[rev-vdW-DF2] LuIn5C3At6 (space group P31m): ΔHf = 0.1 eV per atom
[HSE06 hybrid DFT] Sr3AsBi (space group Pmmn): ΔHf = -1.2 eV per atom
[DFT (PBEsol)] PdFe4Pt2 (space group Cm): ΔHf = -0.1 eV per atom
[HSE06 hybrid DFT] InSnSb (space group P3m1) (remark: doubtful: it includes the strain energy of another functional's geometry): ΔHf = 0.0 eV per atom
[DFT-LDA] MgCdSSe (space group Pmc2_1) (remark: doubtful: it includes the strain energy of another functional's geometry): ΔHf = -1.0 eV per atom
[DFT (PBEsol)] SrAu5Zn (space group I-4m2): ΔHf = -0.4 eV per atom
[HSE06 hybrid DFT] Ti5C2N3 (space group Immm): ΔHf = -1.5 eV per atom
[DFT (PBEsol)] RuCo2Ni3Cu2 intermetallic (space group C2/m): ΔHf = 0.1 eV per atom
[HSE06 hybrid DFT] TiPtAuCu intermetallic (space group I-4m2) (remark: doubtful: it includes the strain energy of another functional's geometry): ΔHf = -0.5 eV per atom
[DFT-LDA] magnesium gallium aluminum oxide (Mg2GaAl3O8) (space group R3m) (remark: doubtful: it includes the strain energy of another functional's geometry): ΔHf = -3.1 eV per atom
[DFT (PBEsol)] La7LuSi8O28 (space group P1): ΔHf = -3.2 eV per atom
[HSE06 hybrid DFT] silver hafnium fluoride (Ag3HfF7) (space group Cm): ΔHf = -2.4 eV per atom
[HSE06 hybrid DFT] TiCu3 intermetallic (space group P6_3/mmc) (remark: doubtful: it includes the strain energy of another functional's geometry): ΔHf = 0.1 eV per atom
[DFT (PBEsol)] bismuth trisulfide (Bi2S3) (space group R-3c): ΔHf = -0.4 eV per atom; vs expt.: Bi2S3 (Pnma): formation enthalpy -143.1 kJ/mol (298 K, tabulated standard enthalpy of formation)
[mBEEF] Cd2Hg3Se2TeS2 (space group Pm): ΔHf = -0.4 eV per atom
[HSE06 hybrid DFT] Sc6AsS5 (space group C2/m) (remark: doubtful: it includes the strain energy of another functional's geometry): ΔHf = -2.0 eV per atom